Computed values

Crystal	Space group	Case	Theory	Remark	Top optical phonon [cm⁻¹]	lab value
ordered Sn0.25Si0.75	R-3m	-	GFN1-xTB (tight binding)	without LO-TO splitting	544	-
CuAlCr4S8 (copper aluminum chromium sulfide)	F-43m	(001) biaxial strain, ε = +1.5%	GGA-PBE	without LO-TO splitting	389	-
3R-WS2	R3m	-	DFT-LDA	without LO-TO splitting	437	WS2 (P63/mmc): highest zone-centre phonon = 438.3 cm⁻¹ (powder, 300 K, infrared reflectance)
TaNbRu2	Pmmm	-	MACE-MPA-0 (machine-learned potential)	without LO-TO splitting	209	-
WZ indium monoarsenide	-	-	GGA-PBE	without LO-TO splitting	201	InAs (P63mc): highest zone-centre phonon = 217.2 cm⁻¹ (nanostructure, 78 K, Raman scattering)
MgSiN2	R3m	-	r²SCAN	without LO-TO splitting	1066	MgSiN2 (wurtzite-derived orthorhombic, Pna21): highest zone-centre phonon = 1026 cm⁻¹ (powder, Raman)
TiPtSi (titanium platinum silicide)	Pnma	(010) biaxial strain, ε = +2%	GGA-PBEsol	without LO-TO splitting	433	-
TaNb2P3 (tantalum niobium phosphide)	I4/mmm	-	PET-OMAD-S (machine-learned potential)	without LO-TO splitting	404	-